1. orthorhombic Ba3Sr4O7 (Immm), under uniaxial strain of -2.4% in the [001] direction: SevenNet-0 (machine-learned potential) volume 19 Å³ per atom
2. cubic cobalt distannide (CoSn2) (Fm-3m), -0.5% equibiaxial strain in (001): SCAN+rVV10 volume 19 Å³ per atom [expt.: unstrained CoSn2 (I4/mcm): volume = 18.42 Å³/atom (diffraction)]
3. tetragonal AgCu2AsTe4 (I-42m): rev-vdW-DF2 volume 29 Å³ per atom
4. Mg4IrCu (I422), at 2.5 GPa: GGA-PBEsol volume 17 Å³ per atom
5. monoclinic KAgO2 (C2/c), +0.5% equibiaxial strain in (001): r2SCAN+D4 volume 19 Å³ per atom
6. orthorhombic Zr2ZnIn (Cmmm): PET-OMAD-S (machine-learned potential) volume 20 Å³ per atom
7. orthorhombic Ti5Mo (Cmmm): PET-OMat-S (machine-learned potential) volume 17 Å³ per atom
8. MgCdTe2 (P-4m2): HSE volume 34 Å³ per atom
9. Cs4Zn2SnSi (Amm2): AM05 volume 40 Å³ per atom
10. orthorhombic HfRhNiCu (Pmmm), -1.6% equibiaxial strain in (001): GGA-PBEsol volume 13 Å³ per atom
11. cubic Rb2LiMoF6 (Fm-3m): GGA-PBEsol volume 14 Å³ per atom
12. tetragonal ordered LaRuSi0.75Ge0.25 (I4mm): OFR2 volume 21 Å³ per atom
13. rhombohedral LiSnAs (R-3m), -3% equibiaxial strain in (10-10): DFT-LDA volume 20 Å³ per atom
14. LiAlSiO4 (I-4): vdW-DF-cx volume 12 Å³ per atom [expt.: LiAlSiO4 (Pna21): volume = 11.54 Å³/atom (diffraction)]
15. CrB-type YGe, +1.6% equibiaxial strain in (001): vdW-DF3-opt1 volume 23 Å³ per atom
16. HgMg3Te4 (Amm2): GGA-PBEsol volume 34 Å³ per atom